First-principles data

Task: estimate the PET-OMat-S (machine-learned potential) result for NbCo2Ti (P4/mmm, No. 123) (remark: without LO-TO splitting).
Answer: highest-frequency Γ mode without LO–TO splitting 280 cm⁻¹

Q: What does PBE+D3 give for InSb (remark: without LO-TO splitting)?
A: The highest-frequency Γ mode without LO–TO splitting is 171 cm⁻¹.
As measured, it has a highest zone-centre phonon of 179.5 cm⁻¹ (300 K, THz-TDS and far-FTIR reflectivity).